DFT results

According to GGA-PBEsol, GeSiAs2O (#9) has a directionally averaged hole effective mass (harmonic mean) of 0.505 m0, a Hill shear modulus of 25.14 GPa, a VRH-averaged elastic modulus E of 58.91 GPa, a Poisson's ratio (Voigt–Reuss–Hill average) of 0.171, a longitudinal wave speed c_L in a polycrystal of 3.820 km/s and a polycrystalline shear wave velocity of 2.405 km/s.
According to GGA-PBE, Al substituting for Si in TiSiO4 (F-43m) (12.5% Al) has a lattice constant a of 7.987 Å, a doped-site bond distance d_avg, averaged over the 4 nearest neighbours of 1.748 Å and a relative change in mean atomic volume of 1.383 %.
At the r²SCAN level, the (100) surface of AlSc4N5 (I4/m) (3.5 Å film) shows a VBM depth below vacuum of 3.98 eV.
According to GGA-PBE, a (11-20) slab of ordered Ga0.5Al0.5N (with a thickness of about 8 Å) has a VBM depth below vacuum of 5.69 eV.
At the GGA-PBEsol level, RhCo3Ni (Imm2) shows a V/N of 11.1 A^3/atom.
According to GGA-PBEsol, a neutral Sb-on-Ga antisite in GaAlSb2 (P3m1) (36-atom cell) (remark: doubtful) has a total magnetic moment per cell of 0.201 μ_B and a largest on-site spin moment of 0.013 μ_B.
According to WC, a (110)-oriented surface of MoTi (#221) (8.8 Å thick layer) (remark: doubtful: it includes the strain energy of another functional's geometry) has a surface energy per unit area of 2.38 J/m2.
According to SevenNet-0 (machine-learned potential), MnFePdNi (P4mm) has a V/N of 13.0 A^3/atom.
According to r2SCAN+D3(BJ), a two-dimensional crystal of Hf2TiS6 (#12) (2-layer-thick film) has a directionally averaged hole effective mass (harmonic mean) of 0.245 m0.
According to PET-OMAD-S (machine-learned potential), a (10-10)-oriented surface of anti-NiAs-type NbN (5.1 Å thick layer) has a surface energy per unit area of 1.85 J/m2.
At the revTPSS level, a neutral O interstitial in FeAl6 (Cmcm) (28-atom cell, Al-rich) (remark: doubtful: it includes the strain energy of another functional's geometry) shows an energy of formation of -2.18 eV.
At the PET-OMat-S (machine-learned potential) level, Hf2ZrSTe3Se2 (#8) (remark: doubtful: it includes the strain energy of another functional's geometry) shows a ΔH_mix relative to Hf2ZrSSe5 (Cm) and Hf2ZrSTe5 (Cm) of 2.264 meV atom⁻¹.
According to PET-MAD-S 1.6 (machine-learned potential), Li3N (#191) has a V/N of 10.9 A^3/atom. Experimentally, it has a volume of 11.36 Å³/atom (diffraction).
According to GGA-PBEsol, a rubidium dopant on a barium site (RbBa) in double perovskite Ba2CaOsO6 (1 in every 8 substituted) (remark: not the ground state) has a total magnetic moment per cell of 5.309 μ_B and a largest on-site spin moment of 0.828 μ_B.
At the GGA-PBEsol level, a (110)-oriented surface of TaMn2Al (#225) (8.4 Å thick layer) shows a surface energy per unit area of 2.71 J/m2.
At the PET-OMAD-S+D3(BJ) (machine-learned potential) level, a two-dimensional crystal of Sn2GeSe6 (#12) (1L) shows a cleavage energy of 0.59 J/m2.